First-principles data

We ran AM05 on Cd₂Mg₂S₃Te in Pmmm, No. 47 (at 2 GPa) and found that its electronic DOS in a window of about ±0.2 eV centered on the Fermi energy is 0.080 states/eV per atom.

We ran DFT (PBE) on CaYAlO₄ in I4mm, No. 107 and found that its volume is 11 A^3/atom.

When ordered InAs₀.₅Sb₀.₅ in P4̄m2, No. 115 is calculated with DFT (PBEsol), the ΔEf is -0.1 eV per atom.

When TiNbO₄ in I4̄m2, No. 119 (+1.2% biaxial strain in the (001) plane) is calculated with DFT (PBE), the a-axis lattice constant is 3.974 Å, the length of lattice vector c is 9.606 Å, the crystallographic density Dx is 4.482 g/cm3, the mean NN distance is 2.018 Å, the distance from oxygen to the closest atom in its first coordination shell is 2.014 Å and the longest O–X distance (X = first-shell neighbor) is 2.027 Å.

When InCuO in Cmme, No. 67 is calculated with revPBE (remark: doubtful: it relaxed to a cell whose proportions differ from the given one's by over 8%; without LO-TO splitting), the highest optical phonon frequency at Γ is 594 1/cm.

We ran PBE+D3(BJ) on TaPt₄S₁₀ in C2/m, No. 12 (-1% biaxial strain in the (100) plane) and found that its a-axis lattice constant is 21.05 Å, its b is 3.505 Å, its length of lattice vector c is 7.843 Å, its crystallographic density Dx is 7.878 g/cm3, its mean NN distance is 2.395 Å and its distance from sulfur to the closest atom in its first coordination shell is 2.374 Å.

We ran PET-OMat-S (machine-learned potential) on TaNb2C3 in P2/m and found that its lowest zone-center optical phonon frequency (negative if imaginary) is 91.93 1/cm.

We ran DFT (PBEsol) on Sc3BSn in Pm-3m and found that its calculated Eg is 0.0 eV.

When TaVC in P3̄m1, No. 164 (on the lattice of TaNbC) is calculated with SCAN, the electronic DOS in a window of about ±0.2 eV centered on the Fermi energy is 0.415 states/eV per atom.

When Ba₃BPO₃ in P6₃/mmc, No. 194 (+2% biaxial strain in the (0001) plane) is calculated with HSE06@PBE, the calculated Eg is 2.1 eV.

We ran DFT (PBE) on Rb3Cl2Br in P-6m2 (-2.4% uniaxial strain along [0001]) and found that its strain energy per atom is 1.924 meV/atom and its σ_uniaxial (tensile > 0) is -0.615 GPa.

When hexagonal close-packed Ru (at 4 GPa) is calculated with DFT (r2SCAN), the electronic DOS in a window of about ±0.2 eV centered on the Fermi energy is 0.782 states/eV per atom.

When zinc blende GeC is calculated with DFT (PBE), the calculated Eg is 1.7 eV.

When In₂GaAlO₆ in R3, No. 146 (+2.25% uniaxial strain along [0001], other dimensions held) is calculated with DFT (PBE), the hole effective mass (harmonic mean over directions) is 1.706 m_0, the strain energy per atom is 4.453 meV/atom and the σ_uniaxial (tensile > 0) is 6.011 GPa.

We ran DFT (PBE) on parascandolaite (KMgF₃) (+3.6% biaxial strain in the (001) plane, other dimensions held) and found that its lowest zone-center optical phonon frequency (negative if imaginary) is 115.3 1/cm, its average electronic part of the relative permittivity is 2.021, its direction-averaged n(0) is 1.422 and its optical birefringence (extraordinary minus ordinary) is -0.004. As measured, unstrained KMgF3 (Pm-3m) has an electronic permittivity of 1.85 (single crystal, infrared reflectivity at room temperature) and a refractive index of 1.392 (at 589 nm).

When LaScO3 in P3m1 (at 4 GPa) is calculated with mBJ (remark: doubtful), the electron effective mass is 1.54 m_0.

We ran PBE0@PBE on a freestanding sheet of AlCl₃ and found that its calculated minimum direct band gap is 7.899 eV.

We ran DFT (PBE) on PbGeO₃ in Cm, No. 8 (-2% uniaxial strain along [100]) and found that its volume is 16 A^3/atom. Experimentally, unstrained PbGeO3 (R-3) has a volume of 17.08 Å³/atom (293 K, diffraction).

We ran WC on Pr2O3 in P-3m1 (+0.5% uniaxial strain along [0001]) and found that its magnetic moment is 0.8 μB/atom.

We ran DFT (PBE) on MnFe3 in P-6m2 (remark: doubtful: it includes the strain energy of another functional's geometry) and found that its energy difference ΔE with respect to the C2/m phase is -78.85 meV/atom.

We ran hybrid DFT (HSE06) on cubic SrSnO₃ in Pm3̄m, No. 221 and found that its calculated Eg is 3.1 eV. Experiment gives SrSnO3 (Pnma) a band gap of 4.0 eV (approximate value).

We ran r2SCAN+D3(BJ) on KLiSe in P4/nmm (+1.6% uniaxial strain along [100], other dimensions held) (remark: without LO-TO splitting) and found that its highest optical phonon frequency at Γ is 377 1/cm.

We ran PBE+U on KNaVO₃ in C2/c, No. 15 and found that its magnetic moment is 0.2 μB/atom.

When ordered Sn₀.₅Ge₀.₅O₂ in Cmmm, No. 65 is calculated with MACE-MPA-0 (machine-learned potential), the lowest zone-center optical phonon frequency (negative if imaginary) is 123.3 1/cm.